First-principles data

formula	space group	case	measured	method	average volume per atom [A^3/atom]
WMoN2	P3m1, no. 156	-1.6% biaxial strain in the (0001) plane	-	PET-OMat-S (machine-learned potential)	10
HfWO5	Pmm2, no. 25	+1% biaxial strain in the (001) plane	-	DFT-PBEsol	14
K2WAuF6	Fm-3m, no. 225	-	-	DFT-PBE	24
SrCuSb	F-43m	-	-	PET-OMat-S (machine-learned potential)	26
Mn2NiCdSb2	R3m	-	-	DFT-PBEsol	20
SnO	Cmce, no. 64	-	SnO (P4/nmm): volume = 18.13 Å³/atom (296 K, diffraction)	rev-vdW-DF2	18
Ge4Si3C	Cm, no. 8	-	-	PET-MAD-S 1.6 (machine-learned potential)	19
CuAu-I ordered InGaAs2	-	-0.75% biaxial strain in the (001) plane	-	DFT-PBE	26
Cd4S3Se	P3m1, no. 156	at 8 GPa	-	DFT (LDA)	23
TaVSe5	I4mm, no. 107	-	-	DFT-PBE	38
ZrMo3S8	Pmm2	-2.4% biaxial strain in the (010) plane	-	PBE+D3(BJ)	17
kesterite Cu2ZnSnSe4	-	+1.2% biaxial strain in the (001) plane	unstrained Cu2ZnSnSe4 (I-42m): volume = 22.93 Å³/atom (diffraction)	PET-MAD-S 1.6 (machine-learned potential)	23
Sn3S5Se	P3m1, no. 156	at 0.5 GPa	-	r2SCAN+rVV10	23
InPO4	Pnma	-1.2% uniaxial strain along [010]	unstrained InPO4 (Cmcm): volume = 11.75 Å³/atom (diffraction)	DFT (LDA)	12
HfSiO4	I-4m2, no. 119	-	HfSiO4 (I41/amd): volume = 10.73 Å³/atom (diffraction)	MACE-MPA-0 (machine-learned potential)	11
CdSn2ZnO4	Pmm2, no. 25	at 3 GPa	-	r2SCAN+D3(BJ)	15
C14 TaMn2	-	-	volume = 13.26 Å³/atom (diffraction)	DFT-r2SCAN	13
L12 PtNi3	Pm-3m	-	-	DFT-r2SCAN	12
HfSi2O6	C222, no. 21	-	-	MACE-MPA-0 (machine-learned potential)	17
rock-salt LaSb	Fm-3m	+2% biaxial strain in the (001) plane	unstrained LaSb (Fm-3m): volume = 33.93 Å³/atom (diffraction)	vdW-DF2	40
CuY3S3TeSe	P-6, no. 174	-	-	DFT-PBEsol	34
Si	-	-	volume = 20.02 Å³/atom (298 K, diffraction)	DFT (LDA)	20
Ti2N2O	Cmc21, no. 36	-2% uniaxial strain along [001]	-	DFT-PBE	17
In3Ga2AlP6	Cm, no. 8	-	-	PET-OMAD-S (machine-learned potential)	23